{"formula": "α-quartz GeO2", "sg": "P3121", "case": "+1.5% uniaxial strain along [1-100]", "xc": "GGA-PBEsol", "strain energy per atom [meV atom⁻¹]": 0.285, "longitudinal stress in uniaxial tension (+) or compression (−) [GPa]": 0.652}
{"formula": "BaPb2Te3", "sg": "P-3m1, no. 164", "xc": "r²SCAN", "enthalpy of formation [eV per atom]": -1.02}
{"formula": "Ge3Ta3TiV2", "sg": "Amm2, no. 38", "xc": "PBEsol+DMFT", "highest long-lived on-site d-electron moment in the paramagnetic (PM) phase [μ_B]": 0.645, "largest instantaneous d-shell moment m_inst [μ_B]": 1.948, "mass enhancement m*/m": 1.391}
{"formula": "Ni2PdPt", "sg": "R-3m, no. 166", "case": "FM ordering", "xc": "N12", "magnetic moment per atom [Bohr magnetons per atom]": 0.35}
{"formula": "MnPt10", "sg": "C2/m, no. 12", "xc": "r²SCAN", "remark": "doubtful: it includes the strain energy of another functional's geometry", "enthalpy of formation [eV per atom]": -0.19}
{"formula": "Na2HgGeS4", "sg": "I-42m", "xc": "evGW@r2SCAN", "computed E_g (direct) [eV]": 3.434}
{"formula": "SSe9Sn3Zr2", "sg": "P3m1, no. 156", "case": "uniaxial [11-20] strain of +3%, laterally clamped", "xc": "HSE06+D3", "computed energy gap [eV]": 0.97}
{"formula": "Mg3S2Sn2Te3", "sg": "R3m, no. 160", "xc": "GGA-PBEsol", "average volume per atom [Å3/atom]": 24.7}
{"formula": "C4Ge2Pb3Sn3", "sg": "Pmm2, no. 25", "case": "-1% uniaxial strain parallel to [100]", "xc": "PET-MAD-S 1.6 (machine-learned potential)", "strain energy per atom [meV atom⁻¹]": 0.667, "longitudinal stress in uniaxial tension (+) or compression (−) [GPa]": -0.999}
{"formula": "Mo2S4SnTe2", "sg": "Cm, no. 8", "xc": "r2SCAN+rVV10", "mean first-shell distance at the Mo site [Å]": 2.575}
{"formula": "C18H18Br2N2O2", "sg": "P-1", "case": "at 2 GPa", "xc": "DFT-LDA", "directionally averaged hole effective mass (harmonic mean) [m₀]": 1.692}
{"formula": "BeCd3S2Se2", "sg": "R3m, no. 160", "xc": "GGA-PBEsol", "remark": "without LO-TO splitting", "top zone-centre optical mode [cm^-1]": 587}
{"formula": "Ge2Ni2Np", "sg": "I4/mmm, no. 139", "xc": "HSE", "remark": "not the ground state", "magnetic moment per atom [Bohr magnetons per atom]": 0.74}
{"formula": "Al2Fe3Ti", "sg": "P4/mmm, no. 123", "case": "-3.6% biaxial (001) strain at constant perpendicular cell length", "xc": "GGA-PBEsol", "average nearest-neighbor distance [Å]": 2.423, "d_min(Ti–first shell) [Å]": 2.432, "largest Ti–ligand distance in the first coordination shell [Å]": 2.432}
{"formula": "NaO8ScW2", "sg": "P-3m1, no. 164", "xc": "r²SCAN", "enthalpy of formation [eV per atom]": -2.64}
{"formula": "H3PO4", "sg": "Cm", "case": "at 1 GPa", "xc": "r2SCAN+D3(BJ)", "average volume per atom [Å3/atom]": 8.4, "lab value": "H3PO4 (P212121) at ambient pressure: volume = 9.02 Å³/atom (295 K, diffraction)"}